Computed values

RbI (rubidium iodide) (P6$_{3}$/mmc), 1 GPa, wurtzite starting geometry by PBE (remark: without LO-TO splitting) -> highest Γ-point phonon frequency 92 cm^-1 [experiment: RbI (Fm-3m): highest zone-centre phonon 76 cm⁻¹ (film, far-infrared transmission)]
Co3Cu5 (P2/m) by SevenNet-0 (machine-learned potential) -> formation enthalpy 0.15 eV/atom
CsRbMnH6 (F-43m), on the lattice of CsKMnH6 by PBEsol (remark: doubtful) -> minimum optical phonon frequency ω$_{min}$ at the Γ point (imaginary modes negative) 63.12 cm^-1
Ti$_{2}$WGe$_{6}$ (titanium tungsten germanide) (C222) by r2SCAN+rVV10 -> DOS near E$_{F}$ (about ±0.2 eV) 0.294 states/eV per atom